When WNi in P4/mmm is calculated with DFT (r2SCAN), the volume is 13.1 Å³/atom.
We ran DFT-LDA on Ag1 Co2 Ga2 in #164 and found that its volume is 13.7 Å³/atom.
We ran SevenNet-0 (machine-learned potential) on Bi2 Na1 Rb1 Te4 in #5 and found that its volume is 40.3 Å³/atom.
We ran CAM-B3LYP+SOC on Br5 In1 K2 in #5 and found that its volume is 41.9 Å³/atom.
When ZrTiTe4 in P2/m is calculated with vdW-DF3-opt1, the volume is 27.7 Å³/atom.
When Cu2 Ga1 In1 S4 in #82 is calculated with GAM, the volume is 21.3 Å³/atom.
When AuAgCu2 in P4/mmm is calculated with PET-OMAD-S (machine-learned potential), the volume is 14.1 Å³/atom.
When Au1 Ga1 Zr1 in #186 is calculated with SCAN+rVV10, the volume is 18.1 Å³/atom.
When Cd1 Cu2 Se3 Sn1 Te1 in #8 (-0.5% biaxial strain in the (010) plane) is calculated with hybrid DFT (HSE06), the volume is 26.0 Å³/atom.
We ran DFT-LDA on Al1 Ba1 Li1 Sb2 in #119 and found that its volume is 26.3 Å³/atom.
When Cs2 Pd2 Pt1 Se4 in #69 is calculated with r2SCAN+D3(BJ), the volume is 28.4 Å³/atom.
When lead hafnium oxide in #12 is calculated with DFT (r2SCAN), the volume is 15.2 Å³/atom. Experimentally, PbHfO3 (Pbam) has a volume of 14.12 Å³/atom (diffraction).
We ran hybrid DFT (HSE06) on Cu1 Ga2 La3 in #123 and found that its volume is 26.3 Å³/atom.
We ran hybrid DFT (HSE06) on Al1 Cu2 Ta1 in #225 and found that its volume is 14.0 Å³/atom.
We ran DFT (PBEsol) on Hg6SSe2Te3 in Pm and found that its volume is 30.9 Å³/atom.
We ran B3LYP+SOC on ordered Ge₀.₆₂₅Si₀.₃₇₅ in #8 (-2% biaxial strain in the (010) plane) and found that its volume is 21.9 Å³/atom.
When Co1 Cu3 Ti4 in #99 is calculated with hybrid DFT (HSE06), the volume is 13.9 Å³/atom.
When Ni2 Pt1 Ru1 Si2 in #99 is calculated with rev-vdW-DF2, the volume is 12.5 Å³/atom.
When Ir1 Ta2 Ti1 in #131 is calculated with DFT-LDA, the volume is 16.0 Å³/atom.
We ran SevenNet-0 (machine-learned potential) on Ag2 Be1 Ge1 O4 in #82 and found that its volume is 12.2 Å³/atom.
When TaTe4 in P4/mcc is calculated with BEEF-vdW, the volume is 30.8 Å³/atom. Measurements on TaTe4 (P4cc) find a volume of 28.89 Å³/atom (diffraction).
We ran mBEEF on Al1 Cu3 in #166 and found that its volume is 12.3 Å³/atom.
We ran SOGGA on F1 Lu1 Se1 in #63 and found that its volume is 20.0 Å³/atom.
We ran DFT-LDA on Ba2 La1 O6 Ta1 in #12 (-2% biaxial strain in the (001) plane) and found that its volume is 15.2 Å³/atom.